Calculated properties

| Compound | Space group | Case | Functional | Result | measured |
|---|---|---|---|---|---|
| LiNi2O4 | P4332 | - | r2SCAN+U | shear modulus 72.4 GPa; Young's modulus 187 GPa | - |
| CaNi2Zn3 | P6/mmm | - | DFT-r2SCAN | energy given off on taking up N2 2.95 eV per molecule; mass that the first step takes up as N2 1.6 % | - |
| NaCaP | F-43m | (110) surface | DFT-r2SCAN | ionization potential 3.94 eV | - |
| Ba3Si4P6 | P2_1/m | (10-1) surface | DFT-r2SCAN | ionization potential 2.67 eV | - |
| Ca2Cu2O5 | Pna21 | - | r2SCAN+U+rVV10 | density 4.22 g/cm³; energy above competing phases 25 meV/atom | - |
| Ti4TaN4 | I4/m | - | DFT-r2SCAN | bulk modulus 270 GPa | - |
| Ba2AgGa7 | P-4m2 | no spin | DFT-r2SCAN | density 6.40 g/cm³; cohesive energy 3.15 eV/atom; states at Fermi level 0.336 per eV per atom | - |
| α-zirconium monosilicide | - | - | derived from r2SCAN and from the RPA on formation and cohesion (on r2SCAN's orbitals) | heat of formation per volume by the RPA 8.42 kJ/cm³ | - |
| MgNiGe | Pnma | (100) surface, NSP calculation | DFT-r2SCAN | surface energy 1.19 J/m² | - |
| C6H14N4 | P2_1/c | (11-1) surface | r2SCAN+rVV10 | surface energy 0.23 J/m² | - |
| magnesium sulfide (MgS) | F-43m | - | r2SCAN+rVV10 | bulk modulus 61 GPa | MgS (Fm-3m): bulk modulus 78.9 GPa (powder, high-pressure equation of state) |
| LaAl4 | I4/mmm | - | DFT-r2SCAN | density 3.86 g/cm³; energy above competing phases 5 meV/atom; cohesive energy 4.04 eV/atom; states at Fermi level 0.50 per eV per atom | density 4.08 g/cm³ (tetragonal, X-ray density) |
| La3YO6 | Ia-3 | (111) surface | DFT-r2SCAN | ionization potential 4.92 eV | - |
| Ca2SbH | P4/nmm | - | DFT-r2SCAN | energy of formation -1.05 eV per atom | - |
| HfCuSi | Pnma | (001) surface | DFT-r2SCAN | surface energy 2.07 J/m² | - |
| spinel cadmium manganite | - | u: 10.0, double counting: following, bands: pbesol, kelvin: 600 | PBEsol+DMFT at 600 K with U = 10 eV | magnetic ions' share of the states at the poorer edge of the gap by DMFT, taken as 0 if there is no gap or a wide band sets it 61 % | - |
| Sr3CuRhO6 | C2/c | (110) surface | DFT-r2SCAN | surface energy 1.23 J/m² | - |
| CsCoF6 | R-3m | (11-2) surface | DFT-r2SCAN | surface energy 0.14 J/m² | - |
| ZrSeS | P3m1 | - | the RPA on formation and cohesion (on r2SCAN's orbitals) | cohesive energy by the RPA 5.30 eV per atom | - |
| Cd4TeSeS2 | I-42m | - | r2SCAN+rVV10 | mass that the first step takes up as O2 17.8 % | - |
| In2GeS | I-42d | (211) surface | r2SCAN+rVV10 | surface energy 0.67 J/m² | - |
| AgCdAlTe3 | Cm | (010) surface | r2SCAN+rVV10 | ionization potential 5.43 eV | - |
| Rb2NaAsF6 | Fm-3m | - | DFT-HSE06 | calculated least direct gap 6.09 eV | - |
| Ce6Mg23Si | Fm-3m | - | DFT-r2SCAN | energy given off on taking up N2 6.08 eV per molecule; mass that the first step takes up as N2 3.1 % | - |